First-principles data

Task: estimate the DFT (PBE) result for rhombohedral FeRuBi2O6 (space group R3) (biaxially strained by +1.2% in the (0001) plane) (remark: not the ground state).
Answer: a 5.731 angstrom, lattice parameter c 13.61 angstrom, density ρ 8.632 g/cm3, mean nearest-neighbor separation 2.094 angstrom, shortest bond length from Fe to its first coordination sphere 1.990 angstrom and longest Fe–X distance (X = first-shell neighbor) 2.193 angstrom

Q: What does PBE+U give for tetragonal MnK2RbF7 (space group P4/mbm)?
A: The a is 8.031 angstrom and the lattice parameter c is 5.774 angstrom.

Q: What does r2SCAN meta-GGA give for SnSi5C4Ge2 (space group Cm)?
A: The a is 17.73 angstrom, the b is 3.417 angstrom, the lattice parameter c is 5.983 angstrom, the density ρ is 4.357 g/cm3, the mean nearest-neighbor separation is 2.020 angstrom and the interaxial angle β in the conventional cell is 107.9 degrees.

Task: estimate the rev-vdW-DF2 result for Fe2SSe (space group P4/nmm) (-1.5% biaxial strain in the (001) plane) (remark: doubtful).
Answer: a 3.546 angstrom, lattice parameter c 10.63 angstrom, density ρ 5.532 g/cm3, mean nearest-neighbor separation 2.230 angstrom, shortest bond length from S to its first coordination sphere 2.163 angstrom and longest S–X distance (X = first-shell neighbor) 2.163 angstrom

Q: What does DFT (PBEsol) give for monoclinic AlCoNa2O4 (space group C2/m) (under uniaxial strain of -0.8% in the [001] direction)?
A: The a is 10.63 angstrom, the b is 2.883 angstrom, the lattice parameter c is 4.924 angstrom, the density ρ is 4.359 g/cm3, the mean nearest-neighbor separation is 2.016 angstrom and the shortest bond length from Co to its first coordination sphere is 1.932 angstrom.

Task: estimate the rev-vdW-DF2 result for hexagonal Ge2Sb2Te5 (space group P-3m1) (under uniaxial strain of -0.5% in the [1-100] direction).
Answer: a 4.261 angstrom, lattice parameter c 17.17 angstrom, density ρ 6.296 g/cm3, mean nearest-neighbor separation 2.996 angstrom, shortest bond length from Te to its first coordination sphere 2.981 angstrom and longest Te–X distance (X = first-shell neighbor) 3.192 angstrom
When unstrained Ge2Sb2Te5 (HCP, P-3m1) is measured, a = 4.22, c = 17.17 Å. When unstrained Ge2Sb2Te5 (trigonal, P-3m1) is measured, the density is 6.441 g/cm³ (X-ray density).

Task: estimate the DFT (PBEsol) result for orthorhombic Cu3PAs (space group Pmm2).
Answer: a 3.743 angstrom, b 3.851 angstrom, lattice parameter c 5.468 angstrom, density ρ 6.247 g/cm3 and mean nearest-neighbor separation 2.299 angstrom

Q: What does PBE+D3(BJ) give for hexagonal GaS (P63/mmc symmetry prior to optimization)?
A: The a is 3.587 angstrom, the lattice parameter c is 15.42 angstrom, the density ρ is 3.936 g/cm3, the mean nearest-neighbor separation is 2.340 angstrom and the shortest Ga nearest-neighbor distance is 2.340 angstrom.
In the lab, GaS (P63/mmc) shows a = 3.587, c = 15.492 Å (quoted experimental value) and a density of 3.86 g/cm³ (hexagonal (lamellar)).

Q: What does DFT (PBE) give for monoclinic NiCoMo2Si8 (space group P2/m) (P = 8 GPa)?
A: The a is 6.290 angstrom, the b is 3.616 angstrom, the lattice parameter c is 7.582 angstrom, the density ρ is 5.355 g/cm3, the mean nearest-neighbor separation is 2.302 angstrom and the shortest bond length from Mo to its first coordination sphere is 2.505 angstrom.

Q: What does DFT (PBEsol) give for orthorhombic NbBiO4 (space group Cmmm) (P = 4 GPa)?
A: The a is 7.123 angstrom, the b is 7.182 angstrom, the lattice parameter c is 3.198 angstrom, the density ρ is 7.428 g/cm3, the mean nearest-neighbor separation is 2.021 angstrom and the shortest bond length from O to its first coordination sphere is 1.921 angstrom.
In the lab, NbBiO4 (phase not stated) at ambient pressure shows a density of 7.297 g/cm³ (from XRD lattice parameters).

Task: estimate the DFT-LDA result for monoclinic AlInScN3 (space group C2/m) (biaxially strained by -3.6% in the (100) plane).
Answer: a 13.81 angstrom, b 3.029 angstrom, lattice parameter c 5.984 angstrom, density ρ 6.209 g/cm3, mean nearest-neighbor separation 2.099 angstrom and shortest bond length from N to its first coordination sphere 2.058 angstrom

Q: What does DFT (PBE) give for a sheet of Bi2Sb4Se6Te3?
A: The a is 4.190 angstrom, the b is 21.79 angstrom, the mean nearest-neighbor separation is 2.893 angstrom and the thickness excluding van der Waals radii is 7.313 angstrom.

Q: What does PBE+D3(BJ) give for hexagonal MoWS2Se2 (space group P-6m2) (biaxially strained by +1% in the (0001) plane)?
A: The a is 3.247 angstrom, the lattice parameter c is 12.37 angstrom, the density ρ is 7.381 g/cm3, the mean nearest-neighbor separation is 2.476 angstrom, the shortest bond length from Mo to its first coordination sphere is 2.422 angstrom and the longest Mo–X distance (X = first-shell neighbor) is 2.422 angstrom.

Q: What does PBE+U give for PrNiO3 (space group Pnma)?
A: The a is 5.483 angstrom, the b is 7.760 angstrom and the lattice parameter c is 5.479 angstrom.
Experimentally, it has a = 5.388, b = 7.616, c = 5.415 Å (diffraction, on the paper's own axes).

Q: What does DFT (PBEsol) give for trigonal Al2Co (space group P-3m1)?
A: The a is 2.758 angstrom, the lattice parameter c is 6.064 angstrom, the density ρ is 4.693 g/cm3, the mean nearest-neighbor separation is 2.427 angstrom, the shortest bond length from Co to its first coordination sphere is 2.427 angstrom and the longest Co–X distance (X = first-shell neighbor) is 2.427 angstrom.

Task: estimate the PBE+U result for monoclinic Mo2MnNaO8 (space group C2/c).
Answer: a 9.736 angstrom, b 11.94 angstrom, lattice parameter c 5.013 angstrom and interaxial angle β in the conventional cell 92.50 degrees

Task: estimate the DFT (PBE) result for rhombohedral MoZrLi2O6 (space group R3) (P = 2.5 GPa).
Answer: a 5.177 angstrom, lattice parameter c 13.93 angstrom, density ρ 4.575 g/cm3, mean nearest-neighbor separation 1.936 angstrom, shortest bond length from Zr to its first coordination sphere 1.993 angstrom and longest Zr–X distance (X = first-shell neighbor) 1.993 angstrom

Q: What does PBE+D3(BJ) give for trigonal ordered MoSe1.25Te0.75 (space group P3m1) (biaxially strained by +2.4% in the (0001) plane)?
A: The a is 3.434 angstrom, the lattice parameter c is 25.83 angstrom, the density ρ is 7.312 g/cm3, the mean nearest-neighbor separation is 2.593 angstrom, the shortest bond length from Te to its first coordination sphere is 2.712 angstrom and the longest Te–X distance (X = first-shell neighbor) is 2.713 angstrom.

Q: What does DFT (PBEsol) give for trigonal Al2Zr4CN (space group P-3m1) (biaxially strained by +1.2% in the (0001) plane)?
A: The a is 3.304 angstrom, the lattice parameter c is 14.22 angstrom, the density ρ is 5.495 g/cm3, the mean nearest-neighbor separation is 2.452 angstrom, the shortest bond length from Zr to its first coordination sphere is 2.264 angstrom and the longest Zr–X distance (X = first-shell neighbor) is 2.282 angstrom.

Task: estimate the r2SCAN meta-GGA result for trigonal Zn3Mg3S5Se (space group P3m1).
Answer: a 3.935 angstrom, lattice parameter c 19.30 angstrom, density ρ 3.261 g/cm3, mean nearest-neighbor separation 2.388 angstrom, shortest bond length from S to its first coordination sphere 2.332 angstrom and longest S–X distance (X = first-shell neighbor) 2.453 angstrom

Task: estimate the DFT (PBEsol) result for rock-salt NaI (biaxially strained by +1% in the (111) plane).
Answer: a 6.427 angstrom, density ρ 3.751 g/cm3, mean nearest-neighbor separation 3.214 angstrom, shortest bond length from I to its first coordination sphere 3.214 angstrom, longest I–X distance (X = first-shell neighbor) 3.214 angstrom and strain along the (111) plane normal -0.957 %
Experiment gives NaI (Fm-3m) a density of 3.67 g/cm³ (undoped). Experiment gives unstrained NaI (rock-salt (B1), Fm-3m) a = 6.46 Å (298 K).

Q: What does r2SCAN meta-GGA give for CuAu-type InCuSe2 (biaxially strained by +1% in the (001) plane)?
A: The a is 4.168 angstrom, the lattice parameter c is 5.700 angstrom, the density ρ is 5.641 g/cm3, the mean nearest-neighbor separation is 2.480 angstrom, the shortest bond length from Se to its first coordination sphere is 2.432 angstrom and the longest Se–X distance (X = first-shell neighbor) is 2.625 angstrom.
In experiments on unstrained InCuSe2 (I-42d), the density is 5.65 g/cm³ (298 K).

Task: estimate the DFT (PBE) result for cubic TaBiBa2O6 (space group Fm-3m).
Answer: a 8.678 angstrom, density ρ 7.729 g/cm3, mean nearest-neighbor separation 2.250 angstrom, shortest bond length from O to its first coordination sphere 2.003 angstrom and longest O–X distance (X = first-shell neighbor) 2.003 angstrom

Task: estimate the r2SCAN meta-GGA result for CrVO4-type PVO4 (spin-unpolarized).
Answer: a 5.466 angstrom, b 7.866 angstrom, lattice parameter c 5.621 angstrom, density ρ 4.010 g/cm3 and mean nearest-neighbor separation 1.597 angstrom
When PVO4 (Cmcm) is measured, a = 5.232, b = 7.774, c = 6.285 Å (diffraction, on the paper's own axes).